{"formula": "tetragonal BSbO4", "sg": "I41/amd", "case": "Mo_Sb center, 25% Mo", "xc": "B3LYP", "remark": "doubtful", "computed maximum bandgap in the neighbourhood of the Fermi energy [eV]": 1.935}
{"formula": "orthorhombic ordered In0.25Al0.75Sb", "sg": "Pmm2", "xc": "LAK", "computed maximum bandgap in the neighbourhood of the Fermi energy [eV]": 1.326, "computed energy gap between occupied and unoccupied states [eV]": 1.326}
{"formula": "1T-HfSe2", "case": "Nb_Hf center, 1 in 9", "xc": "r2SCAN+D3(BJ)", "computed maximum bandgap in the neighbourhood of the Fermi energy [eV]": 0.221, "computed energy gap between occupied and unoccupied states [eV]": 0.000, "experimental value": "undoped HfSe2 (P-3m1): band gap = 1.13 eV"}
{"formula": "wurtzite BeO", "case": "neutral V_O center, 36-atom cell", "xc": "DFT (LDA)", "computed maximum bandgap in the neighbourhood of the Fermi energy [eV]": 4.644, "computed energy gap between occupied and unoccupied states [eV]": 4.644, "experimental value": "undoped BeO (wurtzite, P63mc): band gap = 10.6 eV"}
{"formula": "trigonal WMoS3Se", "sg": "P3m1", "case": "neutral Se_S center (site 2 of 3), 24-atom cell", "xc": "DFT (LDA)", "computed maximum bandgap in the neighbourhood of the Fermi energy [eV]": 0.658, "computed energy gap between occupied and unoccupied states [eV]": 0.658}
{"formula": "MgSiO3", "sg": "C2/m", "case": "Sb substituting for Mg, 16.7% Sb", "xc": "DFT (PBEsol)", "computed maximum bandgap in the neighbourhood of the Fermi energy [eV]": 1.278, "computed energy gap between occupied and unoccupied states [eV]": 0.413, "experimental value": "undoped MgSiO3 (enstatite, Pbca): band gap = 8.8 eV (300 K, normal-incidence specular reflectance)"}
{"formula": "hexagonal In2GaAlO6", "sg": "P-6m2", "xc": "DFT (LDA)", "computed maximum bandgap in the neighbourhood of the Fermi energy [eV]": 2.016, "computed energy gap between occupied and unoccupied states [eV]": 2.016}
{"formula": "monoclinic ordered Sn1.5Si1.5N4", "sg": "Pm", "xc": "DFT (PBEsol)", "computed maximum bandgap in the neighbourhood of the Fermi energy [eV]": 1.401, "computed energy gap between occupied and unoccupied states [eV]": 1.401}
{"formula": "rhombohedral MgZnSn2O6", "sg": "R3", "xc": "HSE06@PBE", "computed maximum bandgap in the neighbourhood of the Fermi energy [eV]": 3.780, "computed energy gap between occupied and unoccupied states [eV]": 3.780}
{"formula": "trigonal ordered Al0.75Ga0.25N", "sg": "P3m1", "xc": "hybrid DFT (HSE06)", "computed maximum bandgap in the neighbourhood of the Fermi energy [eV]": 4.461, "computed energy gap between occupied and unoccupied states [eV]": 4.461, "experimental value": "Al0.75Ga0.25N (alloy, P63mc): band gap = 5.2 eV (film, doped, 295 K, photoluminescence)"}
{"formula": "YPtSb", "sg": "F-43m", "case": "Zr substituting for Y, 1 in 8", "xc": "DFT (r2SCAN)", "computed maximum bandgap in the neighbourhood of the Fermi energy [eV]": 0.510, "computed energy gap between occupied and unoccupied states [eV]": 0.000, "experimental value": "undoped YPtSb (F-43m): band gap = 0.16 eV (high-temperature resistivity)"}
{"formula": "W3MoTe8", "sg": "P-6m2", "xc": "HSE06@PBE", "computed maximum bandgap in the neighbourhood of the Fermi energy [eV]": 1.128, "computed energy gap between occupied and unoccupied states [eV]": 1.128}
{"formula": "trigonal Cu2GaAlO4", "sg": "P-3m1", "case": "neutral V_Ga center, 32-atom cell", "xc": "hybrid DFT (HSE06)", "computed maximum bandgap in the neighbourhood of the Fermi energy [eV]": 1.705, "computed energy gap between occupied and unoccupied states [eV]": 0.000, "net spin magnetisation per cell [μ_B]": 3, "highest spin magnetic moment among all atomic sites [μ_B]": 0.251, "experimental value": "undoped CuAl0.5Ga0.5O2 (alloy, R-3m): band gap = 2.84 eV (optical absorption)"}
{"formula": "rhombohedral NaBr", "sg": "R-3m", "case": "neutral Na_i center, under +1.5% of biaxial strain in the (111) plane, 32-atom cell", "xc": "DFT (r2SCAN)", "computed maximum bandgap in the neighbourhood of the Fermi energy [eV]": 4.644, "computed energy gap between occupied and unoccupied states [eV]": 0.000, "experimental value": "undoped NaBr (Fm-3m): band gap = 7.1 eV"}
{"formula": "tetragonal BaTiO3", "case": "neutral V_O center (next to 1 Ti), 30-atom cell", "xc": "revPBE", "computed maximum bandgap in the neighbourhood of the Fermi energy [eV]": 1.763, "computed energy gap between occupied and unoccupied states [eV]": 0.000, "experimental value": "undoped BaTiO3 (tetragonal, P4mm): band gap = 3.3 eV"}
{"formula": "cubic ordered AlSb0.25As0.75", "sg": "P-43m", "xc": "PBEsol0", "computed maximum bandgap in the neighbourhood of the Fermi energy [eV]": 1.963, "computed energy gap between occupied and unoccupied states [eV]": 1.963}